Simulation summary

W2N3 (space group P63/mmc), at 3 GPa
functional: HSE03
computed band gap: 0.0 eV

Pt4In3Ge (space group I4/mmm)
functional: optPBE-vdW
computed band gap: 0.0 eV

Sn4S5Se2Te (space group P3m1), -0.75% uniaxial strain along [11-20]
functional: HSE06+D3(BJ)
computed band gap: 0.0 eV

V2Pd3Pt3 (space group #47)
functional: AM05
computed band gap: 0.0 eV

PdNb2S6 (space group #12), under uniaxial strain of +2% in the [010] direction
functional: rVV10
computed band gap: 0.0 eV

Mg2PSb3 (space group #36)
functional: HSE06
computed band gap: 0.7 eV

Cs2RbIrO6 (space group #225)
functional: r²SCAN
computed band gap: 0.7 eV

BaHfSn2O6 (space group #99)
functional: HSE06
computed band gap: 3.9 eV

Ga5Al3Se7S (space group #156)
functional: HSE06+D3(BJ)
computed band gap: 1.8 eV

NbAg (space group #129)
functional: PBEsol
computed band gap: 0.0 eV

Ga2BN3 (space group #44), at 2.5 GPa
functional: GAM
computed band gap: 2.7 eV

Zr4N3 (space group #160), -0.8% (0001) biaxial strain
functional: LDA
computed band gap: 0.0 eV

Mo2ReSnS8 (space group #25), ordered, space group Pmm2, 0% unlike pairs
functional: HSE06+D3(BJ)
computed band gap: 0.0 eV

cooperite (PtS), +0.75% (001) biaxial strain
functional: LDA
computed band gap: 0.4 eV
experimental value: PtS (tetragonal, B17, P42/mmc): band gap = 0.64 eV (polycrystal, thermal gap, p-type)

Rb3NbO4 (space group I-42m), +3% biaxial strain in the (100) plane
functional: PBEsol
computed band gap: 3.3 eV

MgZnTe2O8 (space group #3)
functional: HSE06@PBE
computed band gap: 3.0 eV

YPo (space group #194)
functional: PBEsol+SOC
computed band gap: 0.0 eV

SrCuSb (space group #129)
functional: PBEsol+D3(BJ)
computed band gap: 0.0 eV

RbKSc2As2O (space group #107)
functional: WC
computed band gap: 0.0 eV

C4H3N3 (space group #7), under uniaxial strain of +3% in the [001] direction
functional: DD-r2SCANH
computed band gap: 7.3 eV

MgScAg2 (space group #123)
functional: HSE06
computed band gap: 0.0 eV

Ir, -3% (110) biaxial strain
functional: MN12-SX
computed band gap: 0.0 eV
experimental value: unstrained Ir (Fm-3m): band gap = 0 eV (a metal, no gap)

C20H14N2 (space group #2), at 2 GPa
functional: optB88-vdW
computed band gap: 1.9 eV

BaGdS2 (space group #166)
functional: SCAN+rVV10
computed band gap: 0.0 eV

TaPd5Zn4 (space group #123)
functional: HSE06
computed band gap: 0.0 eV

PtPd3Ge2 (space group P-6m2), on the lattice of PtNi3Ge2
functional: N12
computed band gap: 0.0 eV

1T-TaS2 (space group #164)
functional: SCAN+rVV10
computed band gap: 0.0 eV

V6MoMn (space group #65)
functional: r²SCAN
computed band gap: 0.0 eV

SnGeO4 (space group Cmmm)
functional: evGW0@PBEsol
computed band gap: 3.1 eV

NaBrF2 (space group #166)
functional: HSE06
computed band gap: 3.3 eV

SnGeSe2 (space group #6), +1.5% strain along [010], no Poisson relaxation
functional: LDA
computed band gap: 0.7 eV

Ca2MgAu2 (space group #71)
functional: HSE06
computed band gap: 0.0 eV